1. TiRh7 in Fm-3m: HSEsol volume per atom 13.3 A^3/atom
2. monoclinic Mg₄TaNbN₆ in C2: optB88-vdW volume per atom 10.6 A^3/atom
3. rhombohedral AuCrS₂ in R3̄m, -1% (101̄0) biaxial strain: GGA-PBEsol volume per atom 18.1 A^3/atom; vs expt.: unstrained AuCrS2 (R3m): volume = 18.78 Å³/atom (diffraction)
4. trigonal BaOsRuO₆ in P312: GGA-PBEsol (remark: doubtful) volume per atom 14.8 A^3/atom
5. In6GaP7 in R3m: PET-MAD-S 1.6 (machine-learned potential) volume per atom 24.9 A^3/atom
6. trigonal Y₃AsS₂ in P3̄m1: rev-vdW-DF2 volume per atom 22.0 A^3/atom
7. B3GaN4 in P3m1: N12 volume per atom 7.0 A^3/atom
8. RbCdYBr6 in P312: GGA-PBEsol volume per atom 37.1 A^3/atom
9. trigonal LiInRuH₆ in P312: r2SCAN+D3(BJ)-ATM volume per atom 9.7 A^3/atom
10. KCuSe in P63/mmc: GGA-PBEsol volume per atom 23.6 A^3/atom; vs expt.: volume = 24.06 Å³/atom (diffraction)
11. tetragonal LiPtH in P4/mmm: BEEF-vdW volume per atom 10.4 A^3/atom
12. tetragonal La₂CuGeAl₆ in P4mm: PET-OMat-S (machine-learned potential) volume per atom 20.3 A^3/atom